First-principles data

[revTPSS] CaTi2O4-type magnesium chromite: compression modulus = 197 GPa [lab value: bulk modulus = 185.4 GPa (with its pressure derivative fixed at 4, by x-ray diffraction under pressure)]